Computed values

Ta7Mo (R-3m), +1.2% uniaxial strain along [1-100] by EAM (force field) => energy relative to the unstrained cell 1.612 meV/atom, uniaxial stress, positive in tension 2.426 GPa
Hf4PtGa (I422) by PET-OMAD-S (machine-learned potential) (remark: without LO-TO splitting) => highest zone-center phonon frequency 222 cm-1
Ag4Al3GaTe8 (Cm), -4.5% uniaxial strain along [001] by HSE06 (remark: doubtful) => calculated smallest direct gap 0.458 eV
Cu2InSn (Amm2) by r2SCAN+SOC (remark: doubtful: it includes the strain energy of another functional's geometry) => energy relative to the Pmmn structure 50.15 meV/atom
CdFeC2O6 (R-3), ferromagnetic (10-10) planes stacked antiferromagnetically by r2SCAN => net magnetic moment 0.00 μB/atom
SnGe4SiN8 (Pm), shear strain of +3.6% between the [100] and [010] directions by mBJ => calculated band gap 3.23 eV
YCu2AlGe (I4mm), pressurized to 5 GPa by r2SCAN => density of states within about 0.2 eV of the Fermi level 0.295 states/eV per atom
La2Rh4PtBi3 (P-4m2) by HSE06 (remark: without LO-TO splitting) => highest zone-center phonon frequency 217 cm-1
Ni5Te8 (C2/m) by PET-OMat-S (machine-learned potential) => bulk modulus 64 GPa
α-uranium by PBEsol => volume 19.1 Å³/atom; vs observed: volume 20.75 Å³/atom (diffraction)
YNi2Zn (Pmma), shear strain of +1.2% between the [100] and [001] directions by PBEsol => density of states within about 0.2 eV of the Fermi level 0.702 states/eV per atom, energy relative to the unstrained cell 0.110 meV/atom, shear stress 0.212 GPa
TaCoSe5 (Cmcm), +1.5% uniaxial deformation along [100] by HISS => density of states within about 0.4 eV of the Fermi level 0.320 states/eV per atom
SrPd2In (Pmma), +2% biaxial strain in the (001) plane, other dimensions held by r2SCAN => calculated band gap 0.00 eV
NiAg5In4 (C2/m) by HSE06 => formation energy 0.01 eV/atom
KLiZnTe2 (I-4m2) by PBEsol => lowest optical phonon at the zone centre (negative if imaginary) 69.60 cm⁻¹, mean electronic relative permittivity 6.399, long-wavelength refractive index (mean over directions) 2.530
BeZnTe2 (P-4m2) by PET-OMat-S+D3(BJ) (machine-learned potential) => volume 24.9 Å³/atom